crystal; symmetry; case; method; result; expt.
Hf2Zr2S3Se5; P3m1; +3% biaxial strain in the (0001) plane, other dimensions held; rVV10; "E_strained − E_unstrained 18.86 meV per atom; mean biaxial stress (tension positive) 3.824 GPa"; -
4H-SiC; -; -3.6% equibiaxial strain in (0001), other strain components zero; GFN1-xTB (tight binding); "E_strained − E_unstrained 51.56 meV per atom; mean biaxial stress (tension positive) -21.86 GPa"; -
Mg2SiO4; No. 36; -; rigid-ion Morse (force field); volume 9 A^3/atom; Mg2SiO4 (Pnma): volume 10.37 Å³/atom (diffraction)
CaFe2Si2; No. 139; -; GGA-PBEsol; net spin moment 0.3 Bohr magnetons per atom; -